Computed values

Al2Ga3N3As2 (C2) by PBE0 -> computed band gap 2.5 eV
ScZr<sub>2</sub>InN (P4/mmm), neutral oxygen interstitial (O<sub>i</sub>), 30-atom cell, from the pure elements by HSE06 hybrid DFT (remark: doubtful: it includes the strain energy of another functional's geometry) -> defect formation energy -3.9 eV
K<sub>2</sub>Ti<sub>2</sub>O<sub>5</sub>(010) surface (C2/m), 7.5 Å film by vdW-DF3-opt1 -> ionization potential 5.6 eV
ScZrIn (I4mm) by vdW-DF2 -> computed band gap 0.0 eV
NbSn3S8, Ta substituting for Nb in a sheet, 1 in 4 by PET-OMAD-S (machine-learned potential) -> substitution energy -0.3 eV
Ti<sub>2</sub>ZnN (P6<sub>3</sub>/mmc), boron on the nitrogen site (B<sub>N</sub>), 1 in 8 by SG4 -> density of states within about 0.4 eV of the Fermi level 0.591 states/eV per atom
Rb3K2AgSb2 (R-3m) by r2SCAN meta-GGA -> volume 39 Å³ per atom
Cs2GeF2Br2Cl2 (Fmmm) by DFT (PBEsol) (remark: doubtful: the cell and its end members may not have kept one structure) -> energy of mixing from Cs2GeF2Cl4 and Cs2GeF2Br4 in the I4/mmm structure 1.717 meV/atom
zircon-type BiVO<sub>4</sub>, silicon on the bismuth site (Si<sub>Bi</sub>), 1 in 6 by DFT (PBEsol) -> net spin moment of the cell 1 μB, largest spin moment on one atom 0.831 μB
VMo<sub>5</sub>Ge<sub>2</sub> (P-4m2), neutral germanium-on-molybdenum antisite defect (Ge<sub>Mo</sub>) (next to 2 V), 32-atom cell by r2SCAN meta-GGA -> density of states within about 0.4 eV of the Fermi level 0.537 states/eV per atom
Pt<sub>3</sub>Cu<sub>8</sub> (C2/m), iron on the platinum site (Fe<sub>Pt</sub>) (next to 11 Cu and 1 Pt), 1 in 9 by r²SCAN+rVV10 (remark: doubtful: it includes the strain energy of another functional's geometry) -> substitution energy 1.0 eV
Y<sub>2</sub>SnC (P6<sub>3</sub>/mmc) by r2SCAN meta-GGA -> density of states within about 0.2 eV of the Fermi level 0.295 states/eV per atom
L12 NbRh<sub>3</sub> by r²SCAN+rVV10 -> volume 14 Å³ per atom [experimental value: volume = 14.34 Å³/atom (diffraction)]
AgNiPtO4 (Imma), neutral Ag vacancy, 28-atom cell by AM05 -> density of states within about 0.4 eV of the Fermi level 0.311 states/eV per atom, spin polarisation near the Fermi level 54.52 %, net spin moment of the cell 3.013 μB, largest spin moment on one atom 0.608 μB
CoFe2Se4 (C2/m) by r2SCAN meta-GGA -> density of states within about 0.2 eV of the Fermi level 0.547 states/eV per atom, spin polarisation near the Fermi level -12.80 %, largest spin moment on one atom 2.076 μB
TaNbCo<sub>5</sub>Ni (P4/mmm), neutral cobalt monovacancy (V<sub>Co</sub>) (next to 8 Co and 4 Nb), 32-atom cell, from the pure elements by r²SCAN+rVV10 (remark: doubtful: it includes the strain energy of another functional's geometry) -> defect formation energy 1.1 eV
In<sub>5</sub>P<sub>4</sub>Sb(010) surface (Cm), 8.5 Å film by DFT (PBEsol) -> electron affinity 3.9 eV
Na2SiTeO6 (R3), Se substituting for Te, 1 in 4 by DFT (PBEsol) (remark: doubtful: two programs disagree under PBEsol) -> substitution energy 1.8 eV
YPt<sub>2</sub>Si (Pnma) by MS0 -> density of states within about 0.4 eV of the Fermi level 0.361 states/eV per atom
CaPb<sub>3</sub>Ge<sub>2</sub>O<sub>8</sub> (C2) by DFT (PBEsol) (remark: doubtful) -> hole mass (harmonic mean over directions) 1.233 m_e
Na<sub>2</sub>InGaSe<sub>4</sub> (I-4) by r2SCAN meta-GGA -> computed band gap 2.2 eV
CrPt(101) surface (P4/mmm), 6.5 Å film by PBEsol+DMFT (remark: not the ground state) -> computed band gap 0.0 eV
Mo<sub>3</sub>VSeTe<sub>7</sub> (P3m1), sulfur on the tellurium site (S<sub>Te</sub>) (site 6 of 7), 1 in 21 by rVV10 (remark: doubtful: the moment doesn't fit the electron count, so bands are partly filled on this k-mesh) -> net spin moment of the cell 2.775 μB, largest spin moment on one atom 0.892 μB
B20 PtAl (P213) by DFT (PBEsol) -> density of states within about 0.4 eV of the Fermi level 0.239 states/eV per atom
Sn<sub>3</sub>Si<sub>4</sub>C<sub>3</sub> (P1), neutral oxygen interstitial (O<sub>i</sub>), 30-atom cell by DFT (PBEsol) -> density of states within about 0.4 eV of the Fermi level 0.175 states/eV per atom
Y<sub>2</sub>AgZn<sub>4</sub>Al<sub>3</sub> (P-4m2) by r²SCAN+D3(BJ) (remark: doubtful) -> density of states within about 0.4 eV of the Fermi level 0.351 states/eV per atom
Cd5S3SeTe (Imm2), (010) surface, 8.5 Å film by HSE06 hybrid DFT -> electron affinity 3.9 eV
HgZnSeTe (P-4m2), gallium on the zinc site (Ga<sub>Zn</sub>) (next to 4 Se), 1 in 8 by SevenNet-0 (machine-learned potential) -> substitution energy 0.2 eV
TaRhP(001) surface (Pnma), 10.7 Å film by DFT (PBEsol) -> density of states within about 0.2 eV of the Fermi level 0.810 states/eV per atom
Sr2YTaO6 (P21/c), (010) surface, 5.9 Å film by HSE06 hybrid DFT -> computed band gap 4.3 eV [experimental value: bulk Sr2YTaO6 (P21/c): optical gap = 4.7 eV (at room temperature, from the onset of optical absorption)]
LiBr (P4<sub>2</sub>/mnm), sulfur on the bromine site (S<sub>Br</sub>), 1 in 16 by DFT (PBEsol) -> net spin moment of the cell 0.998 μB, largest spin moment on one atom 0.481 μB
In5Ga3Te2Se6 (Cm) by HSE06+D3 -> mean spacing of the layers 8.614 Å